crystal, symmetry, system, functional, remark, result, experimental value
AgAs₂Ga₃Te₂, P-4m2, -, DFT-r2SCAN, doubtful: the gap is so narrow that the bands may be inverted, hole eff. mass (directional harmonic avg.) 0.087 m_e, -
EuCuSF, P4/nmm, -, DFT-PBEsol, -, volume per atom 15.6 Å³/atom, volume = 16.85 Å³/atom (diffraction)
Cd₂CsNaSb₂, P-3m1, -, OFR2, doubtful: it includes the strain energy of another functional's geometry, ΔH_f -0.42 eV per atom, -
AuSb₃Sn₂, Cm, Cm site ordering, r2SCAN+D3(BJ), doubtful: it includes the strain energy of another functional's geometry, ΔH_f 0.04 eV per atom, -
Bi₄Cu₃La₃, I-43d, +2% uniaxial strain parallel to [110], DFT-r2SCAN, -, ρ 9.255 g cm⁻³; average nearest-neighbor distance ⟨d_NN⟩ 2.879 Å; shortest La–X distance (X in the first shell) 3.083 Å; maximum distance from La to its first-shell neighbors 3.607 Å; avg. transverse strain ε_T -0.441 %, -
Al₄MgPd₅, P4/mmm, "biaxial ε_∥ = -3%, (100) plane", DFT-r2SCAN, doubtful, ΔE vs. the undeformed cell 12.20 meV per atom, -
C₂Cd₂TaTi₃, P3m1, -, GAM, -, volume per atom 15.3 Å³/atom, -
Al₂As₂In₃P₃, R3m, "biaxial ε_∥ = -3.6%, (0001) plane", DFT-PBEsol, -, calculated E_g (direct) 0.454 eV, -